Calculated properties

According to HSE06, Cs3RbCu2P2 (Pm) has a formation energy of -0.3 eV atom⁻¹.
According to LDA, Na3LiSn2O6 (P1) has an average electron effective mass of 0.39 mₑ.
At the r2SCAN+SOC level, InAl4N5 (Imm2) shows a theoretical min. direct gap of 2.688 eV. Experiment gives Al0.8In0.2N (alloy, P63mc) a band gap of 4.24 eV (film, along c, 300 K, spectroscopic ellipsometry).
According to r2SCAN, MgHfGa2 (P4/mmm) has a formation energy of -0.4 eV atom⁻¹.
According to AM05, VMn2Al (Fm-3m) (remark: doubtful) has a DOS within ~0.2 eV of EF of 0.742 states/eV per atom, an average vF of 2.177 10⁵ m/s, a spin polarisation of the electronic states near the Fermi level of -88.82 % and a maximum site-projected spin moment of 1.293 Bohr magnetons. When VMn2Al (Fm-3m) is measured, the ordered moment is 1.5 μB (L21, for Mn, 298 K, neutron powder diffraction).
At the evGW@r2SCAN level, alpha-AgGaO2 (R-3m) (+6.75% shear strain between [1-100] and [11-20]) shows a theoretical bandgap of 2.2 eV. In experiments on unstrained AgGaO2 (α, delafossite, R-3m), the band gap is 2.38 eV.
According to PET-MAD-S 1.6 (machine-learned potential), Tl2H2I3Br (Fmm2) (+0.5% biaxial strain in the (001) plane) has a softest optical mode frequency at q = 0 (negative if unstable) of 18.14 cm^-1.
According to PBEsol, TmSc2O4I (P4/mmm) has a theoretical density of 6.022 g/cm^3, a ⟨dNN⟩ of 2.245 angstrom, a cell length a of 3.752 angstrom, a c-axis lattice parameter of 8.812 angstrom and an average Sc-site bond length (4 nearest neighbors) of 2.024 angstrom.
According to rev-vdW-DF2, Ru3RhSn8 (P422) (+2% biaxial strain in the (100) plane) has a DOS within ~0.4 eV of EF of 0.566 states/eV per atom.
At the PBEsol level, ZrPbTe (P4/nmm) (on the lattice of ZrGeTe) shows a ⟨dNN⟩ of 2.835 angstrom and an average Pb-site bond length (8 nearest neighbors) of 2.861 angstrom.
At the r2SCAN+rVV10 level, Pb3Zn3Te4Se2 (P1) shows a compression modulus of 24 GPa.
At the rVV10 level, Zr3S2Se4 (P3m1) (on the lattice of Ti3S2Se4) shows a DOS within ~0.2 eV of EF of 0.180 states/eV per atom.
At the PBEsol level, KC2N2Br (C2/m) (remark: doubtful) shows an average electron effective mass of 1.19 mₑ.
At the r2SCAN level, Cd2In3AlO8 (R-3m) shows a volume per atom of 13 Å³/atom.
According to LDA, Au2PdSn (I-4m2) (remark: doubtful: it includes the strain energy of another functional's geometry) has a formation energy of -0.2 eV atom⁻¹.
At the rev-vdW-DF2 level, NbWHfC3 (P3m1) (remark: without LO-TO splitting) shows a highest-frequency Γ mode without LO–TO splitting of 744 cm^-1.
At the MACE-MPA-0 (machine-learned potential) level, chalcopyrite CuBSe2 shows a formation energy of -0.1 eV atom⁻¹.
At the rVV10 level, PbSb2S4 (R-3m) shows a formation energy of -0.4 eV atom⁻¹.
At the r2SCAN level, TiNbO4 (I-4m2) shows a DOS within ~0.4 eV of EF of 0.438 states/eV per atom, a spin polarisation of the electronic states near the Fermi level of 65.66 % and a maximum site-projected spin moment of 0.442 Bohr magnetons.
At the HSE06 level, Ti2TaMo3 (Cmm2) shows a DOS within ~0.2 eV of EF of 0.960 states/eV per atom.
According to vdW-DF3-opt2, SnP3 (Pmm2) (on the lattice of SnAs3) (remark: doubtful) has an average vF of 4.463 10⁵ m/s.
At the r2SCAN+D3(BJ) level, ordered Cs0.25Rb1.75Te (Pm) shows a mh* (harmonic average over directions) of 1.611 mₑ.
According to PBEsol, Ta2Mo3N5 (P-6m2) has an intrinsic resistivity at 300 K of 37 μΩ cm.
According to MACE-MPA-0 (machine-learned potential), CsRbThSrS4 (P2/m) has a softest optical mode frequency at q = 0 (negative if unstable) of 49.43 cm^-1.
According to optB86b-vdW, Be2SnSiP4 (I-4) has a theoretical min. direct gap of 1.291 eV.
At the PBEsol level, Y4GaAs5 (Imm2) shows a volume per atom of 30 Å³/atom.
According to TM, In3BN2P2 (P-4m2) (+0.75% biaxial strain in the (001) plane) has a volume per atom of 17 Å³/atom.
According to HSE06, TaIr2Cu (P4/mmm) has a DOS within ~0.2 eV of EF of 0.137 states/eV per atom.
At the r2SCAN level, Sc2Ge2S7 (C2/m) shows a mh* (harmonic average over directions) of 0.623 mₑ.
At the PBEsol level, Sr2ZnO2ClBr (I4mm) shows a theoretical bandgap of 1.7 eV.
According to PBEsol, Lu2Tl2SSe3 (P3m1) has a total (electronic + ionic) dielectric constant of 23.
According to r2SCAN, CsIrTe2 (R-3m) (+2.25% uniaxial strain along [0001]) has a volume per atom of 31 Å³/atom.